Simulation summary

In the lab, NaVSi2O6 (C2/c) shows a volume of 10.70 Å³/atom (diffraction). NaVSi<sub>2</sub>O<sub>6</sub> pyroxene was studied in MS2, where its volume equals 11 Å3/atom.

Experimentally, Fe3Ga (Pm-3m) has a volume of 12.45 Å³/atom (diffraction). Within B3LYP, D03 Fe<sub>3</sub>Ga (No. 225) is found to have a volume of 13 Å3/atom.

As measured, PbAlO(BO3) (Pnma) has a volume of 11.33 Å³/atom (diffraction). Within vdW-DF-cx, α-PbAlO(BO<sub>3</sub>) is found to have a volume of 11 Å3/atom.

Experimentally, KSbSe2 (P-1) has a volume of 30.48 Å³/atom (diffraction). Within optB86b-vdW, KSbSe<sub>2</sub> (No. 2) is found to have a volume of 30 Å3/atom.

When Nd2Zr2O7 (Fd-3m) is measured, the volume is 13.86 Å³/atom (diffraction). pyrochlore Nd<sub>2</sub>Zr<sub>2</sub>O<sub>7</sub> was studied in PBEsol, where its volume equals 14 Å3/atom.

Experimentally, Ba3MgNb2O9 (P-3m1) has a volume of 13.64 Å³/atom (diffraction). Within r²SCAN+rVV10, 1:2 ordered perovskite Ba<sub>3</sub>MgNb<sub>2</sub>O<sub>9</sub> is found to have a volume of 14 Å3/atom.

Within PBEsol, at 300 K with vibrations, on the crystal relaxed again in that, spinel Sn<sub>3</sub>N<sub>4</sub> is found to have a volume of 13 Å3/atom.

Experiment gives CoAs3 (Im-3) a volume of 17.20 Å³/atom (diffraction). skutterudite CoAs<sub>3</sub> was studied in LAK, where its volume equals 18 Å3/atom.

When CeSi (Pnma) is measured, the volume is 24.42 Å³/atom (diffraction). Within HSE06+D3, CeSi (Pnma) is found to have a volume of 23 Å3/atom.

As measured, Mn2Al3Si3O11(OH)3 (P21/m) has a volume of 9.33 Å³/atom (diffraction). Within r²SCAN0, sursassite (Mn<sub>2</sub>Al<sub>3</sub>Si<sub>3</sub>O<sub>11</sub>(OH)<sub>3</sub>) is found to have a volume of 9 Å3/atom.

FeSi-type PtAl was studied in revPBE+D3, where its volume equals 14 Å3/atom.

As measured, NiF2 (P42/mnm) has a volume of 11.11 Å³/atom (diffraction). Within RPBE, rutile NiF<sub>2</sub> (No. 136) is found to have a volume of 12 Å3/atom.